Crystal, Symmetry, System, measured, Functional, Remark, Result
AgAsGa2Se2, I-4m2, -, -, r2SCAN+rVV10, -, ΔE_f -0.47 eV/atom
calcite CaCO3, R-3c, -, -, DD-RSH-CAM, -, calculated energy band gap 10.02 eV
Sc2IrO6, P42/mnm, -, -, DFT-r2SCAN, -, net spin moment 0.00 μB per atom
InMoO4, Cmmm, neutral V_O defect, -, r2SCAN with the RPA's correction, -, RPA-corrected oxygen vacancy formation energy 4.52 eV
Ba2Ga7Sn, P4mm, -, -, r2SCAN+rVV10, -, bulk elastic modulus 54 GPa
CdHf2Rh3, P-3m1, (10-13) facet, -, DFT-r2SCAN, -, surface energy γ 1.73 J/m^2
βII-Li2O4SiZn, -, -, -, DFT-r2SCAN, -, single-particle level of the hole polaron measured from the VBM 1.82 eV; energy gain upon hole self-trapping 0.65 eV
Bi4O7, P-1, (110) facet, -, DFT-r2SCAN, -, surface energy γ 0.46 J/m^2
CuAlSiSe4, I-4, -, -, "HSE06 with spin-orbit coupling where it matters, averaged at 300 K, over all directions", -, average hole effective mass (HSE06) 1.34 m0
Ca5Ga2N4, Cmce, -, -, DFT-r2SCAN, the magnetic order is undecided, highest magnetic moment on any atom 0.04 μB; saturation magnetic polarisation J_s 0.04 T; magnitude of the spin polarisation P at the Fermi energy 69 %
AlB4Cr2V, Pmmm, -, -, DFT-r2SCAN, -, shear elastic modulus 201 GPa; elastic modulus (E) 457 GPa
Au2S, Pn-3m, (110) facet, -, DFT-r2SCAN, may be polar, surface energy γ 0.83 J/m^2
Ga2SSe, P-3m1, -, -, vdW-DF3-opt2, -, V/N 23.3 Å3/atom
Ca3N3V, Cmcm, -, -, DFT-r2SCAN, -, density 3.20 g/cm^3; energy relative to the most stable decomposition products -38 meV atom⁻¹; cohesive energy E_c 4.88 eV/atom
Ga2O9Y4, P2_1/c, (20-1) facet, -, DFT-r2SCAN, -, surface energy γ 1.20 J/m^2
AuBiO2, Cmcm, -, -, DFT-r2SCAN, -, ΔE_f -0.75 eV/atom
AgPmSb2, P4/nmm, -, -, r2SCAN+rVV10, -, density 8.23 g/cm^3; energy relative to the most stable decomposition products -66 meV atom⁻¹; density of states at the Fermi energy 0.22 per eV per atom
CaO11Ti5, Pnma, -, -, DFT-r2SCAN, -, net spin moment 0.00 μB per atom
normal spinel In2MgS4, -, (100) facet, -, r2SCAN+rVV10, -, surface energy γ 0.63 J/m^2
O6Rb, C2/c, (201) facet, -, DFT-r2SCAN, perhaps lowered by a distortion, surface energy γ 0.15 J/m^2
NdMoBO6, P21/c, -, "volume = 12.36 Å³/atom (292 K, diffraction)", DFT-r2SCAN, -, V/N 12.5 Å3/atom
HgMgS2, P-4m2, -, -, r2SCANh, -, V/N 24.1 Å3/atom
GaGePd4, Pnma, (001) facet, -, DFT-r2SCAN, -, vacuum work function 4.61 eV
Ge2O7Ta2, Cmc2_1, (010) facet, -, "HSE06, as a correction to r2SCAN", about 1.0 eV more on a face of like energy; the crystal distorts in a learned potential, electron affinity χ calculated with HSE06 2.72 eV; HSE06 ionization potential of the most stable surface 5.78 eV
BiSbTe3, P2/m, S_i defect, -, "r2SCAN+rVV10, against HSE06's band edges", -, "trap depth of the deepest defect level, relative to the nearest band edge 0.17 eV"
Mo3Te3Tl, P6_3/m, (10-10) facet, -, DFT-PBEsol, -, vacuum work function 3.72 eV
CuMg14AlO16, Pmmm, -, -, DFT-HSE06, -, calculated energy band gap 2.65 eV
Cr2O7Rb2, P-1, -, -, "a search for hops corrected in HSE06 (with a learned potential, which alone relaxed some or all structures)", -, HSE06 diffusion barrier for interstitial copper along the most favourable path 0.512 eV
Al3Si4Y2, Cmce, (041) facet, -, DFT-r2SCAN, -, surface energy γ 0.93 J/m^2
PbSe3, P2_1/m, -, -, r2SCAN+rVV10, -, calculated energy band gap 0.08 eV
Co7Pt, Fm-3m, dilute solid solution of germanium, -, DFT-r2SCAN, -, germanium heat of solution -0.06 eV; solution enthalpy ΔH_sol of Ge at the solid solubility limit 0.41 eV; Ge impurity relaxation volume Ω_rel 2.7 Å^3
cubic CdS, F-43m, neutral V_S defect, -, r2SCAN+rVV10, -, total magnetic moment change ΔM upon vacancy formation 0.00 μB